At the G0W0 from r2SCAN level, AlRhO3 (R3m) shows a least direct gap by G0W0 from r2SCAN of 3.60 eV and an excess of the least direct gap over the band gap by G0W0 from r2SCAN of 0.05 eV.
According to G0W0 from r2SCAN, K2TiS3 (Imm2) has a least direct gap by G0W0 from r2SCAN of 3.03 eV and an excess of the least direct gap over the band gap by G0W0 from r2SCAN of 0.00 eV.
According to G0W0 from r2SCAN, Li3NbO4 (Pmn21) has a least direct gap by G0W0 from r2SCAN of 8.43 eV and an excess of the least direct gap over the band gap by G0W0 from r2SCAN of 0.21 eV.
At the G0W0 from r2SCAN level, ZnInGeN3 (P21) (start: r²SCAN) shows a least direct gap by G0W0 from r2SCAN of 1.97 eV and an excess of the least direct gap over the band gap by G0W0 from r2SCAN of 0.00 eV.
According to G0W0 from r2SCAN, Ca(ClO2)2 (C2/m) (start: r²SCAN) has a least direct gap by G0W0 from r2SCAN of 5.71 eV and an excess of the least direct gap over the band gap by G0W0 from r2SCAN of 0.08 eV.
According to G0W0 from r2SCAN, Li3Sb (Fm-3m) (start: r²SCAN) has a least direct gap by G0W0 from r2SCAN of 3.41 eV and an excess of the least direct gap over the band gap by G0W0 from r2SCAN of 1.77 eV. Measurements on Li3Sb (Fm-3m) find a smallest direct gap of 3.1 eV (film, optical).
According to G0W0 from r2SCAN, Hg3OI (P-1) (start: r²SCAN) has a least direct gap by G0W0 from r2SCAN of 2.05 eV and an excess of the least direct gap over the band gap by G0W0 from r2SCAN of 0.00 eV.
According to G0W0 from r2SCAN, WOBr3 (P-1) (start: r²SCAN) has a least direct gap by G0W0 from r2SCAN of 1.39 eV and an excess of the least direct gap over the band gap by G0W0 from r2SCAN of 0.12 eV.
At the G0W0 from r2SCAN level, KBH4 (F-43m) (start: r²SCAN) shows a least direct gap by G0W0 from r2SCAN of 9.82 eV and an excess of the least direct gap over the band gap by G0W0 from r2SCAN of 0.00 eV.
According to G0W0 from r2SCAN, NaBaH3 (R-3c) has a least direct gap by G0W0 from r2SCAN of 4.97 eV and an excess of the least direct gap over the band gap by G0W0 from r2SCAN of 0.03 eV.